Calculated properties

orthorhombic tridymite (silicon(IV) oxide) (C2221), ε_[010] = -1%, uniaxial
functional: Tersoff (force field)
volume: 15.7 Å³ per atom
experiment: unstrained SiO2 (C2221): volume = 15.08 Å³/atom (diffraction)

Cu3Mn (Pmmm)
functional: PET-OMat-S (machine-learned potential)
remark: doubtful: it relaxed to a cell whose proportions differ from the given one's by over 8%
volume: 12.4 Å³ per atom

LuScTa2O8 (P2)
functional: SevenNet-0 (machine-learned potential)
volume: 12.3 Å³ per atom

monoclinic P2Se3 (diphosphorus triselenide) (P21/c), ε_[100] = +1.2%, uniaxial
functional: PBE+D3(BJ)
volume: 24.7 Å³ per atom

monoclinic S2Se2SnW (P2/m), at p = 1 GPa
functional: optB88-vdW
volume: 22.5 Å³ per atom

orthorhombic Mg2SnTe3 (Immm)
functional: PBE+D3(BJ)
volume: 28.3 Å³ per atom

Pb6GaBi (R-3m)
functional: DFT-PBE
volume: 30.5 Å³ per atom

orthorhombic ordered Sn0.5Si0.25Ge0.25O2 (Cmmm), at p = 2 GPa
functional: rigid-ion Morse (force field)
volume: 10.3 Å³ per atom

Na6ZnSn2 (C2/m)
functional: DFT-PBEsol
volume: 27.6 Å³ per atom
experiment: volume = 28.26 Å³/atom (293 K, diffraction)

tetragonal NbSi3V4 (I4/mcm), biaxial ε_∥ = +1.2%, (001) plane
functional: PET-OMAD-S (machine-learned potential)
volume: 13.6 Å³ per atom

SrIr2 (Fd-3m), +2% biaxial strain in the (001) plane
functional: MACE-MPA-0 (machine-learned potential)
volume: 19.8 Å³ per atom

LaAgTi2O6 (P4/mmm)
functional: MACE-MPA-0+D3(BJ) (machine-learned potential)
volume: 11.8 Å³ per atom